First-principles data

crystal & space group & system & theory & remark & result & experimental value \\
\hline
intermetallic BeAl & P6̄m2, hexagonal & at 8 GPa & DFT-LDA & - & volumetric strain -6.804 % & - \\
ZrSSe & P3m1, trigonal & - & LDA (VWN) & - & hole effective mass (harmonic mean over directions) 0.341 mₑ & - \\
sodium scandium bismuth antimonide Na₂ScBiSb & P4/nmm, tetragonal & +2.4% biaxial strain in the (001) plane & GGA-PBEsol & - & (001) out-of-plane strain -1.488 % & - \\
HfTaSe₂Te₂ & Cm, monoclinic & - & GGA-PBE & doubtful: it includes the strain energy of another functional's geometry & formation energy -0.7 eV atom⁻¹ & - \\
titanium copper antimonide TiCuSb & P6₃/mmc, hexagonal & - & SevenNet-l3i5 (machine-learned potential) & - & formation energy -0.2 eV atom⁻¹ & - \\
Si₂GeC & P4̄m2, tetragonal & - & GGA-PBE & - & cell length a 3.467 Å; lattice parameter c 5.137 Å; theoretical density 3.787 g/cm3; average distance from each atom to its closest neighbor 2.086 Å & - \\
LaNbO4 & P-4m2 & - & MACE-MPA-0 (machine-learned potential) & - & atomic volume 13 Å^3/atom & LaNbO4 (C2/c): volume = 13.85 Å³/atom (diffraction) \\
strontium hafnate & P4/mbm, tetragonal & -3% biaxial strain in the (110) plane & PET-OMAD-S (machine-learned potential) & - & lowest zone-center optical phonon frequency (negative if imaginary) -70.82 1/cm & - \\